{"formula": "ZnTe", "sg": "F-43m", "case": "+1.2% biaxial strain in the (001) plane", "xc": "BLYP+D3", "lowest optical phonon at the zone centre (negative if imaginary) [cm⁻¹]": 175.7}
{"formula": "LaBiAl₂O₆", "sg": "I4̄2m", "xc": "MACE-MPA-0 (machine-learned potential)", "lowest optical phonon at the zone centre (negative if imaginary) [cm⁻¹]": -120.3}
{"formula": "Co₃Cu", "sg": "P6̄m2", "xc": "DFT-PBE", "net moment [μB per atom]": 1.19}
{"formula": "Si₆Ge₅Sn", "sg": "P3m1", "xc": "PET-OMat-S (machine-learned potential)", "volume [Å³ per atom]": 22.9}
{"formula": "theta-Al2O3", "sg": "C2/m", "case": "+1.6% uniaxial strain along [010]", "xc": "HSE06@PBE", "computed smallest direct gap [eV]": 6.893, "observed": "unstrained Al2O3 (hR10, R-3c): band gap = 8.7 eV (ceramic, >99% purity)"}
{"formula": "K₂AgBi", "sg": "Cmcm", "case": "+0.75% uniaxial strain parallel to [100]", "xc": "PET-OMAD-S (machine-learned potential)", "energy relative to the unstrained cell [meV/atom]": 0.198, "uniaxial stress, positive in tension [GPa]": 0.239}
{"formula": "K2Au2GeSe4", "sg": "Fddd", "xc": "DFT-PBE", "mean electron mass [electron masses]": 0.25}
{"formula": "spinel cadmium indate", "sg": "Fd3̄m", "xc": "SevenNet-l3i5 (machine-learned potential)", "volume [Å³ per atom]": 14.5, "observed": "volume = 13.75 Å³/atom (diffraction)"}
{"formula": "Cu₂GaAlO₄", "sg": "P3̄m1", "xc": "MACE-MPA-0 (machine-learned potential)", "shear modulus (Hill average) [GPa]": 64.23, "Young's modulus (Hill average) [GPa]": 168.8, "elastic constant C11 [GPa]": 232.9, "elastic constant C12 [GPa]": 79.46, "elastic constant C13 [GPa]": 86.83, "elastic constant C33 [GPa]": 445.0}
{"formula": "Ni₃Sn₂Sb₂", "sg": "C2/m", "case": "-3% uniaxial strain parallel to [001]", "xc": "DFT (LDA)", "density of states within about 0.2 eV of the Fermi level [states/eV per atom]": 0.401, "energy relative to the unstrained cell [meV/atom]": 6.361, "uniaxial stress, positive in tension [GPa]": -4.043}
{"formula": "La₂Au₂GePb", "sg": "P3m1", "xc": "PET-MAD-S 1.6 (machine-learned potential)", "elastic constant C44 [GPa]": 34.80, "Poisson's ratio (Hill average)": 0.333, "longitudinal speed of sound in a polycrystal [km/s]": 3.136, "transverse speed of sound in a polycrystal [km/s]": 1.569, "elastic Debye temperature [K]": 177.4}
{"formula": "Mg2Zn2S3Se", "sg": "P3m1", "case": "-0.8% biaxial strain in the (0001) plane", "xc": "DFT-PBEsol", "strain normal to the (0001) plane [%]": 0.635}
{"formula": "VSnSe₃S", "case": "2D sheet, in-plane strain: +0.8%, biaxial", "xc": "DFT-PBEsol", "work function [eV]": 5.42}
{"formula": "NaLiO₂", "sg": "P3m1", "xc": "SevenNet-l3i5 (machine-learned potential)", "energy of formation [eV per atom]": -1.16}
{"formula": "Ti3MoAl8", "sg": "Amm2", "xc": "MACE-MPA-0 (machine-learned potential)", "lowest optical phonon at the zone centre (negative if imaginary) [cm⁻¹]": 93.51}
{"formula": "A15 triniobium aluminide", "xc": "DFT-PBE", "remark": "doubtful: the average over energy may be far from the value at the Fermi level itself, and can even change the other way", "density of states within about 0.2 eV of the Fermi level [states/eV per atom]": 1.573}